Within r2SCAN, monoclinic HfTiFe3Sb2 (Cm, monoclinic) (ordered variant in R3m) is found to have a volume per atom of 15.4 Å³ per atom.
rhombohedral CsYS2 (R-3m, rhombohedral) was studied in MACE-MPA-0 (machine-learned potential), where its volume per atom equals 29.5 Å³ per atom.
cubic TiCo7 (Fm-3m, cubic) (-0.75% (001) biaxial strain) was studied in MEAM (force field), where its volume per atom equals 11.4 Å³ per atom.
trigonal ordered CrS1.5Se0.5 (P3m1, trigonal) (-0.5% (0001) biaxial strain) was studied in optB88-vdW, where its volume per atom equals 17.2 Å³ per atom.
orthorhombic ordered Ga0.2Al0.8As0.8Sb0.2 (Imm2, orthorhombic) (+1.5% (001) biaxial strain) was studied in MACE-MPA-0 (machine-learned potential), where its volume per atom equals 24.8 Å³ per atom.
tetragonal RbSnTe2 (I4/mcm, tetragonal) was studied in vdW-DF-cx, where its volume per atom equals 36.0 Å³ per atom.
Within PET-OMAD-S (machine-learned potential), Sn2Si2SbPAs2 (C2) is found to have a volume per atom of 24.3 Å³ per atom.
orthorhombic CdPbMg2O4 (Pmm2, orthorhombic) was studied in rev-vdW-DF2, where its volume per atom equals 16.6 Å³ per atom.
trigonal Ti6In2O (P-3m1, trigonal) (C2/m symmetry prior to optimization) was studied in MACE-MPA-0 (machine-learned potential), where its volume per atom equals 16.4 Å³ per atom.
hexagonal Pd3C (P6_322, hexagonal) was studied in LDA, where its volume per atom equals 12.5 Å³ per atom.
IrC6N6H3 (P-31m) was studied in PET-OMat-S (machine-learned potential), where its volume per atom equals 14.1 Å³ per atom.
Within SOGGA, tetragonal Al5N3P2 (I4/mmm, tetragonal) is found to have a volume per atom of 11.7 Å³ per atom.
tetragonal CoAl2 (I4/mmm, tetragonal) was studied in HISS, where its volume per atom equals 12.2 Å³ per atom.
Within r2SCAN, tetragonal TaW4Cr4 (I4/mmm, tetragonal) (+1% (001) biaxial strain) is found to have a volume per atom of 14.4 Å³ per atom.
Within PBEsol, tetragonal HfNi2Al5 (I4/mmm, tetragonal) is found to have a volume per atom of 14.2 Å³ per atom.
Within LDA, Ti4InSiC2 (P-6m2) is found to have a volume per atom of 13.3 Å³ per atom.
Within r2SCAN, orthorhombic MgNi2O5 (Cmcm, orthorhombic) (spin-restricted) is found to have a volume per atom of 12.5 Å³ per atom.
cubic Laves phase YCo2 (Fd-3m) (-1.6% biaxial strain in the (111) plane) was studied in MACE-MPA-0 (machine-learned potential), where its volume per atom equals 15.2 Å³ per atom. As measured, unstrained YCo2 (Fd-3m) has a volume of 15.65 Å³/atom (diffraction).
rhombohedral SnBiSe3 (R-3, rhombohedral) (+0.8% (0001) biaxial strain) was studied in PET-OMat-S+D3(BJ) (machine-learned potential), where its volume per atom equals 28.8 Å³ per atom.
Within MACE-MPA-0 (machine-learned potential), rhombohedral Ni2CuAl4 (R3m, rhombohedral) is found to have a volume per atom of 13.7 Å³ per atom.
Within LDA, hexagonal Hf3IrCu2Al3 (P-62m, hexagonal) (external pressure of 12 GPa) is found to have a volume per atom of 14.8 Å³ per atom.
monoclinic ordered Cd0.5Hg0.25Zn0.25S (Pm, monoclinic) was studied in LDA, where its volume per atom equals 23.0 Å³ per atom.
rhombohedral GaCoF6 (R-3, rhombohedral) was studied in r2SCAN, where its volume per atom equals 11.6 Å³ per atom.
rhombohedral PbVF6 (R-3, rhombohedral) was studied in PBEsol, where its volume per atom equals 16.4 Å³ per atom.